| Crystal | Space group | Case | Functional | Volume per atom [Å^3/atom] | experimental value |
|---|---|---|---|---|---|
| Hf2SrBaO6 | P4/mmm, no. 123 | -1% biaxial strain parallel to (001) | PBE | 14.4 | - |
| BaSr2Zr3O9 | P4/mmm | - | PBE | 14.9 | - |
| Pb5S4Se | I4/mmm, no. 139 | at p = 4.5 GPa | r2SCAN | 25.3 | - |
| Zr2PtNiSi4 | Pm | - | PET-OMat-S (machine-learned potential) | 15.3 | - |
| Ga4NPAs2 | R3m, no. 160 | - | r2SCAN | 19.2 | - |
| double perovskite WMgSr2O6 | I4/m, no. 87 | - | PET-OMat-S (machine-learned potential) | 12.9 | - |
| ZnCdS2 | P3m1, no. 156 | -1% uniaxial strain parallel to [0001] | PET-OMAD-S (machine-learned potential) | 21.8 | - |
| cubic perovskite RuBaO3 | - | at p = 4 GPa | PET-OMat-S (machine-learned potential) | 13.0 | RuBaO3 (R-3m) at ambient pressure: volume = 13.78 Å³/atom (diffraction) |